DFT results

formula, case, method, calculated bandgap [eV], observed
hexagonal Al4SiC4, "+2% strain along [0001], no Poisson relaxation", GGA-PBEsol, 0.96, "unstrained Al4SiC4 (hexagonal wurtzite-type Al4SiC4, P63mc): band gap 2.5 eV (phase modulated spectroscopic ellipsometry)"